| crystal | space group | system | functional | remark | computed bandgap energy [eV] | experiment |
|---|---|---|---|---|---|---|
| Ba1 Bi2 Ca1 Zn1 | Cmc2<sub>1</sub> | (100) surface, 9.5 Å thin film | HSE | - | 0.7 | - |
| yttrium niobate (YNbO<sub>4</sub>) | P2/c | - | r²SCAN | - | 3.8 | YNbO4 (monoclinic fergusonite, C2/c): band gap = 4.55 eV (powder, UV-vis diffuse reflectance) |
| Sc4FeCo3 | I4/mmm | (100) surface, 4.3 Å film | r²SCAN | - | 0.0 | - |
| RuRh2 | I4/mmm | (001) surface, 17.0 Å film | r²SCAN | - | 0.0 | - |
| Bi2SSe2 | Pnma | (010) surface, 4.1 Å film | HSE12 | - | 2.5 | - |
| Cl2 Li1 Rb1 | Cmcm | (100) surface, 8.2 Å thin film | HSE | - | 5.9 | - |
| Nb2 Ru1 | P-3m1 | (11-20) surface, 9.0 Å thin film | r²SCAN | - | 0.0 | - |
| MgNb2Rh3 | P4/mmm | (110) surface, 4.1 Å film | HISS | - | 0.0 | - |
| Ag1 Cl6 Cs2 Pb1 | Fm-3m | - | vdW-DF3-opt1 | - | 0.0 | - |
| La6Al7 | R-3m | (10-11) surface, 14.9 Å film | r2SCAN+rVV10 | - | 0.0 | - |
| Mg5 O6 V1 | C2/m | (010) surface, 9.0 Å thin film | HSEsol | - | 0.0 | - |
| Nb1 O6 Sc1 Sr2 | P2<sub>1</sub>/c | (010) surface, 8.5 Å thin film | HSE | - | 4.4 | - |
| TiMoPt2Al4 | Pmm2 | - | GGA-PBEsol | - | 0.0 | - |
| Cu21 Ge1 Si2 | Immm | - | HSE | - | 0.0 | - |
| Ga2 In1 P2 Sb1 | Cm | (010) surface, 4.1 Å thin film | HSE | - | 2.3 | - |
| Ni1 O4 Te1 | Imma | (110) surface, 4.3 Å thin film | HSE | not the ground state | 3.0 | - |
| As1 Pd1 S1 | P2<sub>1</sub>3 | (001) surface, 5.9 Å thin film | GGA-PBEsol | - | 0.0 | - |
| Co1 Ge1 Mo1 | Pnma | - | SCAN+rVV10 | - | 0.0 | - |
| TaCo2Ni | R-3m | (0001) surface, 6.2 Å film | HSE | - | 0.0 | - |
| As1 Cl1 Se1 | P6<sub>3</sub>mc | 2D sheet, 2L | rVV10 | - | 0.5 | - |
| silicon monotelluride (SiTe) | R-3m | - | LDA | - | 0.0 | SiTe (amorphous): optical gap = 1.24 eV (mobility edge to mobility edge transition, pump-probe reflectivity) |
| Mn1 O5 Se2 | C2/c | - | HISS | - | 4.5 | - |
| In1 Nb3 | P4/mmm | (110) surface, 4.8 Å thin film | LDA | - | 0.0 | bulk In1 Nb3 (Pm-3n): band gap = 0 eV (a metal, no gap) |
| Bi1 Se2 Ti1 | P-6m2 | (11-20) surface, 3.5 Å thin film | GGA-PBEsol | - | 0.0 | - |
| Mo2 Ta1 | P4/mmm | (110) surface, 4.5 Å thin film | GGA-PBEsol | - | 0.0 | - |
| Cu1 Ga1 Ge1 | F-43m | - | PBEsol+D3 | - | 0.0 | - |
| Al2 As1 P1 | Pca2<sub>1</sub> | (100) surface, 6.8 Å thin film | sX-LDA | - | 2.1 | - |
| Ru3 Si2 Ta1 | P4/mmm | - | rev-vdW-DF2 | - | 0.0 | - |
| gallium (Ga) | Cmcm | - | HSE | - | 0.0 | Ga (phase not stated): band gap = 0 eV (a metal, no gap) |
| Ag1 Au1 Ca1 Pd1 | I-4m2 | (100) surface, 4.2 Å thin film | optB88-vdW | - | 0.0 | - |
| Cl2 Cr1 I1 | Cmcm | - | rVV10 | not the ground state | 0.7 | - |
| Ag6 Au5 Sn1 | Immm | (001) surface, 18.4 Å thin film | HSE | - | 0.0 | - |